Computed values

r2SCAN+rVV10 run on C6H4CrErNO6 [P2_12_12_1] finished: 3d orbital population per Cr atom (occupied states) = 3.9, band center ε_3d − E_VBM of occupied Cr states = -3.90 eV, 2p orbital population per C atom (occupied states) = 2.7, band center ε_2p − E_VBM of occupied C states = -4.28 eV, 2p orbital population per O atom (occupied states) = 4.7, band center ε_2p − E_VBM of occupied O states = -2.39 eV
r2SCAN run on Au4 Ca11 Sn9 [Cmmm] finished: D(EF) with spin-orbit interaction = 0.37 per eV per atom
r2SCAN run on Tb5 Tl3 [I4/mcm] finished: resistivity × MFP, worst axis = 64.4 ×10⁻¹⁶ Ω m²
r2SCAN run on Ag1 Au3 Mg5 [P6_3/mcm] finished: heat of formation = -0.48 eV/atom
r2SCAN+rVV10 run on AgBiSBr2 [Cmcm] finished: hole mass along the b-axis = 0.58 mₑ, c-axis hole effective mass = 0.65 mₑ, effective hole mass parallel to a = 2.6 mₑ
r2SCAN run on Mg1 Zr4 [I4/m] finished: D(EF) = 0.98 per eV per atom
r2SCAN run on Ca1 P2 Sr1 Zn1 [Cmc2_1] finished: calculated band gap Eg = 0.61 eV
r2SCAN run on Sc1 Zn2 Zr1 [Cmcm] finished: average volume per atom = 18.4 Å3/atom
r2SCAN run on gadolinium tantalate [Cmc2_1] finished: total magnetic moment per atom = 0.00 μ_B/atom [experimental value: GdTaO4 (C2/c): saturation moment per atom 1.147 μB (powder, saturating magnetisation at 2 K and 9 T)]
r2SCAN+U run on Ge2 Mn1 O6 [C2/c] finished: hole mass along the b-axis = 4.7 mₑ, hole mass 5° off the c-axis = 5.4 mₑ, hole effective mass at 5° from the normal to the bc plane = 10 mₑ
r2SCAN run on Ce1 O1 Sb1 Se2 [P2_1/m] finished: total magnetic moment per atom = 0.18 μ_B/atom
r2SCAN+rVV10 shifted to the HSE06 gap run on Ba3 O1 S1 Se1 [P2_1/m] finished: refractive index at 589 nm for light polarized along b = 2.11, index of refraction at 589 nm along a principal axis tilted 39° from a = 2.12, principal refractive index at 589 nm (axis inclined 50° to c) = 2.19